rhombohedral BiFeO3 (R3c)
functional: PBEsol
remark: not the ground state
density of states within about 0.4 eV of the Fermi level: 0.573 states/eV per atom
spin polarisation near the Fermi level: -51.52 %
largest spin moment on one atom: 3.182 μB
experiment: ordered moment 3.9 μB (for Fe, give or take 0.2, including the spin that spreads onto neighbouring oxygen, at 5 K, by inelastic neutron scattering, on a single crystal)

B1 VC, N incorporated on the C sublattice, substitution level 1/16
functional: LDA
density of states within about 0.4 eV of the Fermi level: 0.529 states/eV per atom